DFT results

Formula & Space group & System & experiment & Functional & Remark & Result \\
\hline
monoclinic Sb$_8$Se$_3$ & C2/m & Br at the Se position (3-fold site), 1 in 9 & - & r2SCAN+D3(BJ) & - & ΔE$_{sub}$ -0.01 eV \\
TiAl5 & Cmmm & neutral H interstitial, 36-atom cell, Al-rich & - & TM & doubtful: it includes the strain energy of another functional's geometry & E$_{form}$ 0.42 eV \\
monoclinic zirconium molybdate (ZrMo$_2$O$_8$) & C2/m & - & - & rSCAN & - & 50th-percentile optical transition energy 6.732 eV \\
cubic Pd$_3$Hf & Pm$\bar{3}$m & Ti at the Hf position, 1 in 8 & - & rMS-RPBEl & doubtful: the average over energy may be far from the value at the Fermi level itself, and can even change the other way & DOS near E$_F$ (about ±0.4 eV) 0.327 states/eV per atom \\
Y8Si3PTe4 & R-3m & neutral Si interstitial, 32-atom cell & - & mBEEF & - & DOS near E$_F$ (about ±0.4 eV) 0.243 states/eV per atom \\
orthorhombic MoWGe$_2$Si$_2$ & Amm2 & (010) surface, 4.6 Å film & - & N12 & doubtful & DOS near E$_F$ (about ±0.2 eV) 0.670 states/eV per atom \\
tetragonal ordered Ta$_{0.2}$Nb$_{0.8}$Mo & P4/mmm & (110) surface, 9.0 Å film & - & SevenNet-l3i5 (machine-learned potential) & - & E$_{surf}$ 2.26 J m⁻² \\
orthorhombic Fe$_5$Si & Cmmm & (010) surface, 17.7 Å film & - & N12 & - & DOS near E$_F$ (about ±0.2 eV) 0.939 states/eV per atom; near-E$_F$ spin polarization 9.26 %; max. atomic spin moment m$_s$ 2.271 μ_B \\
monoclinic Ag$_2$Y$_3$Si$_4$ & C2/m & - & - & HSE06 & - & DOS near E$_F$ (about ±0.4 eV) 0.293 states/eV per atom \\
tetragonal In$_6$YCa & P4/mmm & Sr at the Y position, 1 in 4 & - & r2SCAN & - & DOS near E$_F$ (about ±0.4 eV) 0.445 states/eV per atom \\
hexagonal Bi$_2$Ge$_3$O$_9$ & P6$_3$/m & Cd at the Bi position, 1 in 4 & - & r2SCAN & - & lattice constant a 6.841 Å; c-axis lattice parameter 10.18 Å; relative change in volume per atom -1.882 % \\
rhombohedral AlGa$_2$CrO$_6$ & R3 & Pt at the Cr position, 1 in 4 & - & r2SCAN & - & computed widest band gap in the vicinity of the Fermi level 1.929 eV; computed electronic gap between occupied and empty levels 0.000 eV \\
tetragonal Al$_2$SrTe$_4$ & I422 & neutral Al monovacancy, 28-atom cell & - & CAM-B3LYP & - & computed electronic gap between occupied and empty levels 2.223 eV; M$_{tot}$ per cell 1 μ_B; max. atomic spin moment m$_s$ 0.318 μ_B \\
tetragonal Pt$_3$RhLa$_2$Si$_4$ & P$\bar{4}$m2 & Ni at the Si position (site 3 of 3), 6.25% Ni & - & HSE06 & doubtful: the average over energy may be far from the value at the Fermi level itself, and can even change the other way & DOS near E$_F$ (about ±0.4 eV) 0.363 states/eV per atom \\
orthorhombic BeGeN$_2$ & Pna2$_1$ & (100) surface, 5.1 Å film & bulk BeGeN2 (Pmc21): band gap = 4.9 eV (powder, diffuse reflectance) & r2SCAN & - & computed direct gap E$_g$,dir 2.448 eV \\
cubic Sn$_2$Ni & Fm$\bar{3}$m & neutral Ni monovacancy, 24-atom cell & - & r2SCAN+rVV10 & doubtful & DOS near E$_F$ (about ±0.4 eV) 0.349 states/eV per atom \\